Relaxed structures from a DFT study of Bi on Te's site in CdTe (F-43m)

They can include metastable forms and reference structures, such as a clean host or a free molecule. Learned potentials proposed many of the starting structures, and made any amorphous part.

A periodic cell (BiCd27Te26, charge +1), relaxed in HSE06:
54
Lattice="9.7754 0 -9.7754 0 9.7754 -9.7754 9.7754 9.7754 0" pbc="T T T"
Bi 11.421 11.369 -17.895
Te 14.699 14.692 -17.87
Te 17.938 17.903 -17.914
Cd 13.047 9.753 -16.253
Te 8.238 11.412 -14.737
Te 17.91 14.663 -14.662
Te 11.412 8.1 -14.643
Te 14.686 11.37 -14.637
Te 11.47 14.708 -14.605
Te 14.694 17.969 -14.643
Cd 6.519 6.526 -13.033
Cd 9.821 9.784 -13.035
Cd 16.314 9.779 -13.012
Cd 6.535 13.014 -13.019
Cd 13.073 13.01 -13.015
Cd 9.758 16.307 -13
Te 11.339 4.936 -11.457
Te 14.678 8.126 -11.395
Te 8.118 8.199 -11.431
Te 11.422 11.393 -11.394
Te 17.928 11.383 -11.398
Te 8.155 14.616 -11.392
Te 14.677 14.663 -11.405
Te 11.422 17.893 -11.399
Te 4.816 11.408 -11.322
Cd 13.03 3.506 -9.804
Cd 3.271 6.503 -9.767
Cd 9.752 6.6 -9.799
Cd 0.028 9.771 -9.776
Cd 13.046 9.771 -9.77
Cd 9.802 13.022 -9.75
Cd 16.289 13.018 -9.796
Cd 6.549 16.306 -9.785
Cd 6.512 9.784 -9.727
Te 8.111 4.933 -8.198
Te 14.668 11.399 -8.151
Te 4.895 8.114 -8.132
Te 11.408 8.143 -8.145
Te 8.157 11.393 -8.131
Te 11.415 14.651 -8.136
Cd 6.536 0.017 -6.545
Cd 9.78 3.515 -6.499
Cd 0.005 6.504 -6.508
Cd 6.509 6.527 -6.471
Cd 13.061 6.583 -6.492
Cd 9.781 9.769 -6.506
Cd 6.524 13.007 -6.488
Cd 13.029 13.021 -6.521
Te 4.902 4.829 -4.877
Te 8.153 8.127 -4.875
Te 11.401 11.397 -4.885
Cd 3.312 6.521 -3.264
Cd 9.742 13.014 -3.276
Cd 13.012 9.786 -3.25

A periodic cell (BiCd27Te26, charge +1), relaxed in HSE06:
54
Lattice="9.7754 0 -9.7754 0 9.7754 -9.7754 9.7754 9.7754 0" pbc="T T T"
Bi 11.411 11.323 -17.908
Te 14.693 14.692 -17.852
Te 17.939 17.905 -17.92
Cd 13.109 9.758 -16.193
Te 11.41 8.115 -14.652
Te 8.217 11.411 -14.718
Te 17.919 14.673 -14.66
Te 14.708 11.394 -14.615
Te 11.486 14.704 -14.617
Te 14.699 17.978 -14.637
Cd 6.521 6.53 -13.031
Cd 9.814 9.791 -13.034
Cd 6.531 13.007 -13.023
Cd 13.068 13.015 -12.996
Cd 9.761 16.291 -13.003
Te 11.333 4.925 -11.438
Te 14.669 8.115 -11.39
Te 8.119 8.203 -11.428
Te 11.42 11.394 -11.393
Te 17.902 11.397 -11.426
Te 8.152 14.617 -11.396
Te 14.677 14.674 -11.398
Te 11.417 17.896 -11.398
Te 4.833 11.408 -11.342
Cd 13.103 3.51 -9.852
Cd 3.263 6.502 -9.76
Cd 9.754 6.613 -9.796
Cd 13.048 9.773 -9.77
Cd 9.798 13.022 -9.754
Cd 16.279 13.015 -9.79
Cd 6.546 16.29 -9.782
Cd 6.512 9.792 -9.734
Te 8.127 4.921 -8.206
Te 4.887 8.127 -8.132
Te 11.408 8.153 -8.144
Te 8.157 11.394 -8.132
Te 14.668 11.399 -8.148
Te 11.415 14.647 -8.137
Cd 6.54 0.018 -6.544
Cd 6.509 6.515 -6.482
Cd 13.065 6.608 -6.489
Cd 9.78 9.772 -6.505
Cd 6.544 13.011 -6.491
Cd 13.033 13.023 -6.518
Cd 9.787 16.278 -6.517
Cd 9.725 3.515 -6.432
Te 4.901 4.839 -4.878
Te 8.158 8.116 -4.884
Te 11.403 11.398 -4.886
Cd 3.299 6.511 -3.264
Cd 9.752 13.014 -3.285
Cd 3.237 0.014 -3.247
Cd 6.532 9.74 -3.241
Cd 9.735 9.763 -0.065

A periodic cell (BiCd27Te26, charge +1, net moment 2 μB), relaxed in DD-RSH-CAM:
54
Lattice="9.7754 0 -9.7754 0 9.7754 -9.7754 9.7754 9.7754 0" pbc="T T T"
Bi 11.392 11.311 -17.935
Te 14.678 14.664 -17.882
Te 17.931 17.926 -17.94
Cd 13.163 9.801 -16.146
Te 11.41 8.152 -14.673
Te 8.143 11.358 -14.661
Te 17.935 14.692 -14.675
Te 14.671 17.923 -14.661
Te 14.734 11.447 -14.592
Te 11.454 14.665 -14.647
Cd 6.518 6.52 -13.034
Cd 9.797 9.767 -13.008
Cd 13.046 13.036 -12.985
Cd 9.773 16.288 -13.03
Te 17.857 11.432 -11.474
Te 11.367 4.879 -11.415
Te 8.139 8.143 -11.405
Te 14.652 8.116 -11.395
Te 4.887 11.359 -11.411
Te 11.406 11.396 -11.398
Te 8.147 14.643 -11.407
Te 14.656 14.692 -11.387
Te 11.392 17.917 -11.407
Cd 3.238 6.529 -9.759
Cd 9.78 6.553 -9.773
Cd 6.535 9.77 -9.75
Cd 13.037 9.78 -9.775
Cd 9.781 13.032 -9.771
Cd 16.259 13.029 -9.785
Cd 6.531 16.292 -9.781
Te 8.146 4.873 -8.181
Te 11.406 8.148 -8.149
Te 4.868 8.16 -8.135
Te 8.152 11.397 -8.147
Te 14.658 11.396 -8.149
Te 11.403 14.653 -8.148
Cd 0.015 6.529 -6.539
Cd 6.509 6.516 -6.52
Cd 13.036 6.559 -6.52
Cd 9.777 9.78 -6.519
Cd 16.277 9.764 -6.546
Cd 6.56 13.036 -6.51
Cd 13.029 13.031 -6.524
Cd 9.658 3.404 -6.364
Te 4.886 4.872 -4.895
Te 8.158 8.114 -4.907
Te 11.403 11.395 -4.897
Cd 6.516 3.273 -3.26
Cd 3.265 6.516 -3.267
Cd 6.521 9.709 -3.26
Cd 13.007 9.763 -3.279
Cd 9.766 13.03 -3.3
Cd 3.403 3.407 -0.13
Cd 9.664 9.792 -0.13

A periodic cell (BiCd27Te26, net moment 1 μB), relaxed in DD-RSH-CAM:
54
Lattice="9.7754 0 -9.7754 0 9.7754 -9.7754 9.7754 9.7754 0" pbc="T T T"
Bi 11.422 11.383 -17.903
Te 14.698 14.698 -17.879
Te 17.934 17.905 -17.917
Cd 9.779 6.513 -16.282
Cd 13.035 9.757 -16.266
Cd 16.288 13.014 -16.268
Te 8.213 11.431 -14.712
Te 17.912 14.659 -14.663
Te 11.412 8.107 -14.642
Te 14.683 11.371 -14.639
Te 11.461 14.71 -14.612
Te 14.689 17.966 -14.646
Cd 6.52 6.528 -13.032
Cd 9.806 9.786 -13.046
Cd 16.31 9.777 -13.016
Cd 6.534 13.009 -13.02
Cd 13.069 13.018 -13.025
Cd 19.526 13.023 -13.038
Cd 9.77 16.3 -13.003
Te 11.353 4.936 -11.45
Te 14.68 8.127 -11.395
Te 8.124 8.194 -11.423
Te 11.42 11.395 -11.398
Te 17.926 11.382 -11.402
Te 8.155 14.63 -11.393
Te 14.677 14.66 -11.403
Te 11.421 17.896 -11.403
Te 4.838 11.43 -11.345
Cd 13.014 3.45 -9.778
Cd 3.275 6.513 -9.767
Cd 9.754 6.581 -9.796
Cd 0.029 9.771 -9.77
Cd 13.049 9.769 -9.773
Cd 9.796 13.024 -9.756
Cd 16.303 13.023 -9.789
Cd 6.547 16.299 -9.773
Cd 6.5 9.787 -9.744
Te 8.117 4.933 -8.184
Te 4.899 8.12 -8.129
Te 11.408 8.145 -8.144
Te 8.152 11.394 -8.133
Te 14.671 11.399 -8.148
Te 11.415 14.653 -8.136
Cd 6.549 0.017 -6.531
Cd 9.798 3.456 -6.514
Cd 6.512 6.522 -6.484
Cd 13.062 6.571 -6.493
Cd 9.777 9.768 -6.504
Cd 13.037 13.026 -6.514
Te 4.903 4.847 -4.875
Te 8.153 8.128 -4.873
Te 11.403 11.398 -4.883
Cd 3.297 6.518 -3.261
Cd 3.25 0.015 -3.237

A periodic cell (BiCd27Te26, charge -1), relaxed in DD-RSH-CAM:
54
Lattice="9.7754 0 -9.7754 0 9.7754 -9.7754 9.7754 9.7754 0" pbc="T T T"
Cd 9.814 9.811 -19.514
Cd 13.006 13.022 -19.525
Cd 16.298 16.305 -19.535
Bi 11.405 11.419 -17.914
Te 14.673 14.67 -17.936
Te 17.916 17.916 -17.926
Cd 9.768 6.543 -16.282
Cd 6.533 9.776 -16.283
Cd 13.007 9.803 -16.319
Cd 16.273 13.043 -16.291
Cd 13.039 16.281 -16.292
Te 11.41 8.138 -14.651
Te 14.667 11.387 -14.666
Te 17.921 14.649 -14.667
Te 11.392 14.664 -14.669
Te 14.66 17.911 -14.667
Te 8.133 11.407 -14.649
Cd 13.039 13.046 -13.061
Cd 9.775 3.267 -13.014
Cd 6.518 6.516 -13.036
Cd 13.029 6.528 -13.031
Cd 3.268 9.774 -13.015
Cd 9.773 9.78 -13.044
Cd 16.3 9.811 -13.034
Cd 9.803 16.297 -13.038
Te 11.413 4.897 -11.413
Te 8.145 8.14 -11.408
Te 14.673 8.146 -11.409
Te 4.896 11.41 -11.416
Te 11.407 11.405 -11.412
Te 17.927 11.39 -11.402
Te 14.661 14.65 -11.409
Te 8.149 14.669 -11.408
Te 11.4 17.913 -11.411
Cd 6.54 3.268 -9.781
Cd 3.269 6.541 -9.784
Cd 9.775 6.514 -9.781
Cd 6.5 9.778 -9.782
Cd 13.039 9.782 -9.779
Cd 9.775 13.043 -9.775
Te 8.141 4.898 -8.145
Te 4.897 8.136 -8.142
Te 11.408 8.138 -8.149
Te 8.139 11.399 -8.148
Te 14.671 11.4 -8.147
Te 11.403 14.669 -8.148
Cd 9.789 3.24 -6.547
Cd 3.258 3.266 -6.516
Cd 6.523 6.527 -6.527
Cd 9.773 9.778 -6.515
Te 4.89 4.889 -4.888
Te 8.146 8.141 -4.881
Te 11.406 11.396 -4.882
Cd 6.518 3.264 -3.254

A periodic cell (BiCd27Te26, net moment 1 μB), relaxed in DD-RSH-CAM:
54
Lattice="9.7754 0 -9.7754 0 9.7754 -9.7754 9.7754 9.7754 0" pbc="T T T"
Bi 11.391 11.317 -17.905
Te 14.681 14.677 -17.886
Te 17.911 17.897 -17.923
Cd 9.777 6.521 -16.292
Te 8.199 11.438 -14.723
Te 17.921 14.658 -14.665
Te 14.684 17.942 -14.657
Te 11.406 8.115 -14.647
Te 14.676 11.385 -14.649
Te 11.438 14.691 -14.637
Cd 9.787 9.792 -13.06
Cd 6.517 6.515 -13.034
Cd 16.296 9.783 -13.029
Cd 6.511 13.015 -13.033
Cd 13.049 13.024 -13.033
Te 11.364 4.907 -11.429
Te 14.665 8.136 -11.402
Te 8.135 8.173 -11.431
Te 4.838 11.409 -11.36
Te 11.405 11.398 -11.409
Te 17.911 11.39 -11.414
Te 8.136 14.637 -11.409
Te 14.665 14.656 -11.409
Te 11.41 17.885 -11.427
Cd 13.017 3.392 -9.767
Cd 3.265 6.518 -9.776
Cd 9.76 6.563 -9.792
Cd 6.514 9.777 -9.762
Cd 13.039 9.785 -9.778
Cd 9.783 13.037 -9.774
Cd 16.29 13.026 -9.79
Te 8.115 4.922 -8.187
Te 11.407 8.147 -8.152
Te 4.908 8.114 -8.148
Te 8.15 11.398 -8.148
Te 14.666 11.4 -8.147
Te 11.405 14.658 -8.149
Cd 9.815 3.414 -6.564
Cd 6.539 0.013 -6.527
Cd 6.52 6.522 -6.497
Cd 13.046 6.556 -6.504
Cd 3.286 9.746 -6.496
Cd 9.778 9.777 -6.517
Cd 6.522 13.019 -6.499
Cd 13.032 13.038 -6.525
Te 4.889 4.865 -4.883
Te 8.148 8.141 -4.885
Te 11.407 11.401 -4.892
Cd 3.274 6.517 -3.253
Cd 9.762 6.515 -3.256
Cd 13.022 9.775 -3.257
Cd 9.759 13.02 -3.265
Cd 6.519 6.516 -0.006
Cd 9.768 9.746 -0.032

A periodic cell (BiCd27Te26, charge +1), relaxed in DD-RSH-CAM:
54
Lattice="9.7754 0 -9.7754 0 9.7754 -9.7754 9.7754 9.7754 0" pbc="T T T"
Bi 11.418 11.327 -17.895
Te 14.703 14.698 -17.852
Te 17.933 17.898 -17.921
Te 8.266 11.423 -14.765
Te 17.91 14.663 -14.663
Te 11.414 8.1 -14.64
Te 14.689 11.373 -14.635
Te 11.489 14.716 -14.601
Te 14.701 17.985 -14.637
Cd 6.52 6.526 -13.033
Cd 9.823 9.789 -13.037
Cd 6.535 12.996 -13.02
Cd 13.076 13.005 -13.01
Cd 9.753 16.295 -13.002
Te 11.325 4.941 -11.456
Te 14.68 8.124 -11.392
Te 8.11 8.215 -11.436
Te 11.424 11.397 -11.396
Te 17.923 11.378 -11.405
Te 8.15 14.607 -11.396
Te 14.677 14.665 -11.405
Te 11.417 17.885 -11.407
Te 4.789 11.419 -11.295
Cd 13.031 3.552 -9.796
Cd 3.27 6.503 -9.764
Cd 9.748 6.612 -9.801
Cd 13.047 9.769 -9.772
Cd 9.799 13.018 -9.752
Cd 16.288 13.009 -9.799
Cd 6.547 16.294 -9.787
Cd 6.51 9.79 -9.725
Te 8.112 4.936 -8.21
Te 14.669 11.397 -8.152
Te 4.897 8.115 -8.128
Te 11.41 8.144 -8.142
Te 8.154 11.397 -8.128
Te 11.412 14.652 -8.138
Cd 6.541 0.017 -6.549
Cd 9.789 3.561 -6.499
Cd 6.509 6.52 -6.471
Cd 13.068 6.598 -6.488
Cd 3.293 9.738 -6.454
Cd 9.779 9.768 -6.506
Cd 6.528 13.001 -6.485
Cd 13.03 13.019 -6.521
Cd 9.781 16.278 -6.511
Te 4.908 4.824 -4.871
Te 8.154 8.126 -4.874
Te 11.398 11.395 -4.884
Cd 3.313 6.515 -3.263
Cd 9.74 13.007 -3.278
Cd 3.233 0.013 -3.245
Cd 6.534 9.768 -3.24
Cd 9.778 9.749 -0.028
